formula  symmetry  system  method  cell volume per atom [Å³/atom]  measured
Mg2Ge2Se3Te3  Cm  -  rev-vdW-DF2  27  -
C3Ge3Si4Sn2  #25  -2% biaxial strain in the (010) plane  DFT-r2SCAN  17  -
V2Al  I4/mmm  -  PET-OMat-S (machine-learned potential)  14  -
C8H6Br4  P-1  at 8 GPa  HSE06+D3  11  C8H6Br4 (P-1) at ambient pressure: volume = 14.70 Å³/atom (100 K, diffraction)
Br2ISn  #12  -2% biaxial strain in the (001) plane  rev-vdW-DF2  41  -
mercury indium selenide  #82  -  DFT-r2SCAN  29  volume = 28.00 Å³/atom (diffraction)
MgO4Zn3  #26  -  DFT-r2SCAN  12  -
GdInSe2  #166  -  DFT-PBEsol  28  -
CrMoN2  #123  -  SevenNet-0 (machine-learned potential)  10  -
Cd3Se4Sn  #139  -2% biaxial strain in the (001) plane  DFT-r2SCAN  23  -
W5MoN6  P3m1  -2% biaxial strain in the (0001) plane  BEEF-vdW  12  -
AgNb2O6  #2  -  PET-OMat-S (machine-learned potential)  14  -
Al4CoCuPt2  #65  -  DFT-PBEsol  13  -
neptunium(III) bromide  #176  +2.4% biaxial strain in the (0001) plane  DFT-r2SCAN  31  unstrained NpBr3 (P63/m): volume = 29.73 Å³/atom (diffraction)
As2BaSb  #12  -  PET-OMAD-S (machine-learned potential)  29  -
CoCuSn3  #186  -  DFT-PBEsol  19  -
BIn4NP4  #160  -  DFT-PBEsol  20  -
C2H4As4  #9  -  PBEsol+D3  15  -
infinite-layer GdNiO2  -  at 12 GPa  DFT-r2SCAN  11  -
Mg5Zn  #38  +3% biaxial strain in the (100) plane  DFT-HSE06  22  -
SSe9Zr5  #156  -  HSE06+D3  26  -
La2Ni4CuSi3  P-4m2  -0.5% biaxial strain in the (110) plane  DFT-r2SCAN  16  -
Al2Te5  Cmc21  -  rev-vdW-DF2  32  -
CuPdSrZn  #160  -  DFT-PBEsol  21  -
AsBiSb2Sc4  #10  -  DFT-PBEsol  24  -
AlInO7Zn4  #194  -1.6% uniaxial strain along [1-100]  DFT-PBEsol  11  -
CaZn  Cmcm  -  DFT (LDA)  24  -
C6H10N22O4  #2  -  HSE06+D3(BJ)  10  volume = 10.11 Å³/atom (173 K, diffraction)
GaIn3Se4  #160  +2% biaxial strain in the (0001) plane  HSE06+D3  30  -
RbMgCuTe2  I-4m2  +1% uniaxial strain along [110]  PET-OMAD-S (machine-learned potential)  29  -
AgAsKLi  #160  -  MACE-MPA-0 (machine-learned potential)  26  -
HfSe4Sn  #44  -  rev-vdW-DF2  26  -